Ta2Mo (P-3m1); EAM (force field) (remark: without LO-TO splitting); top optical phonon: 194 cm-1
Bi2TiAlO6 (P4/mmm); SevenNet-l3i5 (machine-learned potential) (remark: without LO-TO splitting); top optical phonon: 623 cm-1
Cu3NbO4 (P-43m); DFT-PBEsol (remark: without LO-TO splitting); top optical phonon: 692 cm-1
zinc-blende boron nitride, ε_biax = -0.8% in the (001) plane; DFT-PBE (remark: without LO-TO splitting); top optical phonon: 1045 cm-1; vs observed: unstrained BN (zinc blende, F-43m): highest zone-centre phonon = 1055 cm⁻¹ (UV Raman)
HfZrSn2O8 (Pmmm); DFT-PBE (remark: without LO-TO splitting); top optical phonon: 751 cm-1
Ru3Si (Fm-3m), using the Fe3Si cell parameters; SevenNet-l3i5 (machine-learned potential) (remark: without LO-TO splitting); top optical phonon: 327 cm-1
B2 MgLi; DFT (LDA) (remark: without LO-TO splitting); top optical phonon: 331 cm-1
ordered PbZr0.5Ti0.5O3 (Pmm2), initial structure: Pm; DFT-PBEsol (remark: without LO-TO splitting); top optical phonon: 715 cm-1